Computed values

| Formula | Space group | System | Method | Volume [Å³ per atom] | experimental value |
|---|---|---|---|---|---|
| LiAsBr₄ | C2/m, no. 12 | - | MACE-MPA-0+D3(BJ) (machine-learned potential) | 26.6 | - |
| Ni₂Co₃Al₅ | P6̄m2, no. 187 | - | DFT-PBE | 13.3 | - |
| Y₂TaNbO₈ | P2, no. 3 | - | PET-OMAD-S (machine-learned potential) | 12.1 | - |
| zinc silicon nitride | P3m1, no. 156 | - | DFT-PBEsol | 10.5 | - |
| Zr₃Si₃N₈ | P6̄, no. 174 | biaxially strained by -0.8% in the (0001) plane | DFT-PBE | 13.7 | - |
| Ca₂TiSnO₆ | P4/mmm, no. 123 | P = 3 GPa | DFT-r2SCAN | 12.1 | - |
| Li₂AgGe | Fm3̄m, no. 225 | - | DFT (LDA) | 13.9 | Li2AgGe (R-3m): volume 15.20 Å³/atom (150 K, diffraction) |
| HfZrN2 | C2/m | - | SevenNet-l3i5 (machine-learned potential) | 12.0 | - |
| In₃AsSb₂ | I4̄m2, no. 119 | - | PET-MAD-S 1.6 (machine-learned potential) | 32.7 | - |
| Sc₆InN₇ | Immm, no. 71 | P = 12 GPa | DFT (LDA) | 10.6 | - |
| barium aluminum tantalate | Fm3̄m, no. 225 | - | DFT-PBEsol | 12.5 | - |
| PbSi₄Ge₅ | I4̄m2, no. 119 | biaxially strained by +1% in the (001) plane | PET-OMAD-S (machine-learned potential) | 23.2 | - |